Calculated properties

[BEEF-vdW] Ti2NbAl9 (P-3m1): K_0 = 114 GPa
[GGA-PBEsol] CuAuIn2Te4 (I-4): K_0 = 51 GPa
[SevenNet-l3i5 (machine-learned potential)] YTeO (Cmce): K_0 = 84 GPa
[PET-MAD-S 1.6 (machine-learned potential)] NaN3 (I4/mcm): K_0 = 32 GPa [measured: NaN3 (C2/m): bulk modulus 17.56 GPa (equation of state)]